Crystal	Symmetry	System	Theory	Calculated band gap [eV]	experiment
tetragonal SrSnO3	I4/mcm	-3.6% uniaxial strain along [110]	hybrid DFT (HSE06)	3.79	unstrained SrSnO3 (Pnma): band gap 4.1 eV